At the GGA-PBE level, the (001) surface of rutile TiO2 in P42/mnm (5.8 Å film) shows an IP of 6.71 eV. Experimentally, it has an ionisation energy of 7.36 eV (single crystal, (001) face, photoelectron spectroscopy).
At the r²SCAN level, the (100) facet of Pb3Sn2SeTe4 in I4mm (6.7 Å slab) shows an IP of 4.29 eV.
According to WC, the (11-20) facet of ordered LiTa0.5Nb0.5O3 in R-3 (5.2 Å slab) (remark: doubtful: the cells may differ in a second way, such as a distortion that only some of them made, so their differences needn't come from the stated change) has an IP of 6.62 eV.
At the PBE+D3(BJ) level, a sheet of In2TeSe in R3m (2 layers) (remark: doubtful) shows an IP of 5.07 eV.